Calculated properties

EAM (force field) predicts that CoPd (Cmmm, no. 65) (-1% uniaxial strain along [001]) has an elastic strain energy of 0.332 meV per atom and a uniaxial stress σ (positive in tension) of -0.788 GPa. r²SCAN gives BaVF5 (Pmma, no. 51) a net spin moment of 0.29 μ_B/atom. PW91 gives a 2D form of Mo3Se5S (-0.75% biaxial strain in its plane) (remark: doubtful) a valence band maximum below the vacuum level of 5.53 eV. PBEsol gives cassiterite (SnO2) (+2.4% biaxial strain in the (110) plane, other dimensions held) an average nearest-neighbour interatomic distance of 2.092 Å, a distance from tin to the closest atom in its first coordination shell of 2.076 Å and a maximum distance from Sn to its first-shell neighbors of 2.123 Å. PBEsol predicts that InGa2N3 (P3m1) (+3% biaxial strain in the (0001) plane, other dimensions held) (remark: doubtful: the gap is so narrow that the bands may be inverted) has a hole conductivity effective mass (directional harmonic mean) of 0.212 m_e. PET-MAD-S 1.6 (machine-learned potential) gives Co2PAs (Pmc21, no. 26) (-3.6% biaxial strain in the (001) plane) an elastic strain energy of 27.51 meV per atom and a ⟨σ∥⟩ (tension positive) of -10.64 GPa. PBEsol gives Pb4MnS2Te3 (C2/m, no. 12) (+3% biaxial strain in the (001) plane) a net spin moment of 0.50 μ_B/atom. PBEsol predicts that K2AgInCl6 (Fm-3m) has a volume of 27.0 A^3/atom. r²SCAN predicts that WSnSe4 (P3m1) (on the lattice of WSnS4) has a density of states N(E) averaged over approximately EF ± 0.2 eV of 0.184 states/eV per atom. r²SCAN predicts that HfZr2TiN4 (P2/m, no. 10) (+2.4% biaxial strain in the (001) plane) has a density of states N(E) averaged over approximately EF ± 0.2 eV of 0.378 states/eV per atom, an elastic strain energy of 17.76 meV per atom and a ⟨σ∥⟩ (tension positive) of 10.55 GPa. HSE06@PBE predicts that Rb2CaH4 (I4/mmm, no. 139) (-3% biaxial strain in the (110) plane, other dimensions held) has a calculated bandgap energy of 4.47 eV. PBE+D3(BJ) gives CuGaO2 (P4mm, no. 99) a density of states N(E) averaged over approximately EF ± 0.2 eV of 0.357 states/eV per atom, an average band velocity magnitude at EF of 5.159 10⁵ m/s, a C11 of 126.4 GPa, a C12 of 66.40 GPa, a C13 of -7.94 GPa and a C33 of 38.72 GPa. PBE+D3(BJ) predicts that InAl3N3As (P3m1) (on the lattice of InGa3N3As) has a density of states N(E) averaged over approximately EF ± 0.2 eV of 0.113 states/eV per atom. LAK predicts that Al2NAs (P-4m2, no. 115) has a ΔHf of -0.64 eV atom⁻¹. SCAN gives wurtzite AlAs (P63mc, no. 186) (+3% biaxial strain in the (0001) plane) an elastic strain energy of 21.36 meV per atom and a ⟨σ∥⟩ (tension positive) of 4.792 GPa. GFN1-xTB (tight binding) gives Ga3P2As (P3m1, no. 156) a G_VRH of 34.54 GPa, a Hill Young's modulus EH of 88.06 GPa, a C11 of 116.9 GPa, a C12 of 44.05 GPa, a C13 of 35.40 GPa and a C33 of 122.9 GPa. rSCAN gives BaLa2FeO6 (R-3, no. 148) a net spin moment of 0.40 μ_B/atom. PBEsol predicts that TaNbN2 (P-6m2, no. 187) (P-6m2 order with 62% unlike pairs) has a ρ of 11.77 g/cm^3, an average nearest-neighbour interatomic distance of 2.215 Å, a unit cell dimension a of 5.860 Å and a length of lattice vector c of 5.730 Å. r²SCAN gives ZnTe (P6222, no. 180) a volume of 26.0 A^3/atom. When ZnTe (F-43m) is measured, the volume is 28.22 Å³/atom (diffraction). PBEsol gives AlN (F-43m) (+2.25% biaxial strain in the (111) plane) (remark: without LO-TO splitting) a top zone-centre optical mode of 634 1/cm. Experimentally, AlN (F-43m) has a highest zone-centre phonon of 646 cm⁻¹ (film, infrared spectroscopic ellipsometry). LAK predicts that AgCuAu (I4mm, no. 107) (at 16 GPa) has a calculated bandgap energy of 0.00 eV. PBE+D3(BJ) gives CdSn3Zn2O6 (P4mm) (remark: doubtful: the gap is so narrow that the bands may be inverted) an electron effective mass m* of 0.67 m_e. PET-OMAD-S (machine-learned potential) predicts that thortveitite-type Sc2Si2O7 (+2% biaxial strain in the (001) plane, other dimensions held) has an elastic strain energy of 9.952 meV per atom and a ⟨σ∥⟩ (tension positive) of 6.641 GPa. PBE predicts that Sn2PbSiO8 (C2) has a ΔHf of -1.56 eV atom⁻¹. PBE predicts that K2CuAs (Cmcm, no. 63) (-1.5% biaxial strain in the (001) plane) has a lowest optical phonon frequency at Γ (imaginary shown as negative) of 60.73 1/cm. revPBE predicts that RuCoNi2 (F-43m, no. 216) has a net spin moment of 1.06 μ_B/atom. PBE+U gives EuSb2S4 (Pnma, no. 62) a net spin moment of 1.00 μ_B/atom. PET-OMat-S (machine-learned potential) predicts that RhCu (Pmmn, no. 59) has a relative energy E_rel (reference: P-6m2 ordering) of -26.38 meV per atom. HSE03 predicts that LaSc2S4I (P4/mmm, no. 123) (-2% uniaxial strain along [100]) has a calculated Eg (direct) of 1.328 eV. LDA (VWN) gives MnRuPtNi5 (Immm, no. 71) a net spin moment of 0.82 μ_B/atom. PBEsol predicts that alpha-quartz GeO2 (+1.5% uniaxial strain along [1-100]) has a lowest optical phonon frequency at Γ (imaginary shown as negative) of 111.3 1/cm, a mean electronic dielectric constant ε∞ of 3.162 and a n∞ (orientational average) of 1.778. Experimentally, unstrained GeO2 (P42/mnm) has an electronic permittivity of 4.1 (in the basal plane). Experimentally, unstrained GeO2 (quartz, P3121) has a refractive index of 1.735. WC predicts that Pb3Ti2SnO9 (Cm, no. 8) (-1% uniaxial strain along [001]) has a calculated bandgap energy of 2.13 eV.